Simulation summary

compound, symmetry, system, method, remark, result, measured
cubic CrCu₃, Pm3̄m, -, LDA, not the ground state, density of states within about 0.4 eV of the Fermi energy 0.652 states/eV per atom; degree of spin polarisation around EF 1.52 %; max. atomic spin moment ms 3.039 μB, -
orthorhombic YSeS, Pmmm, "(1,1) superlattice", HSE06, -, theoretical band-gap energy 1.01 eV, -
rock-salt PbSe, -, -, PBEsol, -, isotropic aggregate VP 3.361 km s⁻¹; vt (polycrystal) 1.906 km s⁻¹; Debye temperature from elastic constants 207.0 K, "longitudinal speed of sound 3200 m/s (300 K, ultrasonic pulse-echo), transverse speed of sound 1750 m/s (300 K, ultrasonic pulse-echo), Debye temperature 153 K (rock salt, ceramic, calorimetric, low-temperature heat capacity)"
monoclinic CoFe₃PdNi, Pm, -, HSE06, doubtful: it includes the strain energy of another functional's geometry, ΔEf -0.13 eV/atom, -
tetragonal BaPbTi₂S₆, P4/mmm, "(1,1) superlattice", PET-MAD-S 1.6 (machine-learned potential), -, cell volume per atom 22.0 A^3/atom, -
hexagonal Mn₂Al₄GaGe, P6̄m2, "(1,1) superlattice", LDA, -, density of states within about 0.4 eV of the Fermi energy 0.752 states/eV per atom; degree of spin polarisation around EF -9.18 %; max. atomic spin moment ms 0.260 μB, -
GaTeSiAs, -, "free-standing 2D crystal, parallel bilayer, Te-on-Si stacking", PBEsol+D3(BJ), doubtful, ionization energy 5.14 eV, -
tetragonal U₂SOTe₂, P4̄m2, "(1,1) superlattice", PBEsol, -, cell volume per atom 21.4 A^3/atom, -
orthorhombic ordered Hf₀.₅Ti₀.₅Cr₂, Pmma, "(2,2) superlattice", HSE06, -, Debye temperature from elastic constants 402.6 K, -
CoNiAlSi2, P2/c, 2 + 2 superlattice, AM05, -, density of states within about 0.4 eV of the Fermi energy 0.227 states/eV per atom, -
tetragonal MnPtNi₆, P4/mmm, "(1,1) superlattice", PBEsol, -, Hill shear modulus 99.11 GPa; Young's modulus E in the Hill approximation 257.4 GPa; Voigt-Reuss-Hill Poisson ratio ν_VRH 0.299; isotropic aggregate VP 5.572 km s⁻¹; vt (polycrystal) 2.984 km s⁻¹; Debye temperature from elastic constants 443.1 K, -
tetragonal AuCuAgS₂, P4/mmm, "(1,1) superlattice", MS0, -, density of states within about 0.4 eV of the Fermi energy 0.206 states/eV per atom, -
monoclinic MgZnC₃, P2/c, "(2,2) superlattice", r2SCAN, -, mean separation ⟨d⟩ between magnesium and its 6 closest neighbors 2.371 Å; mean separation ⟨d⟩ between zinc and its 6 closest neighbors 2.307 Å, -
rhombohedral BaSrGaNbO₆, R3̄m, "(2,2) superlattice", PBEsol, -, ΔEf -2.82 eV/atom, -
tetragonal ordered V₃Al₀.₅Ga₀.₅, P4̄m2, "(2,2) superlattice", PBEsol, -, cell volume per atom 13.4 A^3/atom, -
1T-HfTe₂, -, -, RPA@PBEsol, doubtful: it includes the strain energy of another functional's geometry, ΔEf -0.90 eV/atom, -
tetragonal Zr₄MnFeZn₂, P4/mmm, "(1,1) superlattice", SevenNet-l3i5 (machine-learned potential), -, ΔEf -0.27 eV/atom, -
rhombohedral Cr₃Mo₃Si₂, R3̄, "(2,2) superlattice", mBEEF, -, cell volume per atom 12.7 A^3/atom, -
tetragonal In₃P₂As, I4̄m2, -, HSE06, -, cell volume per atom 26.6 A^3/atom, -
L10 TaIr, -, -, r2SCAN, -, theoretical band-gap energy 0.00 eV, -
monoclinic Cu₃Ag₃Al₂, P2₁/m, "(2,2) superlattice", r2SCAN, -, cell volume per atom 14.5 A^3/atom, -
YSeF, C2/m, -, HSE06, -, theoretical band-gap energy 3.40 eV, -
tetragonal Cr₂Mn₃In, P4/mmm, -, RPA@r2SCAN, -, ΔEf 0.11 eV/atom, -
CaTlSCl, -, "sheet, two layers, parallel, Tl over Ca", rev-vdW-DF2, doubtful, conduction band minimum below the vacuum level 6.21 eV, -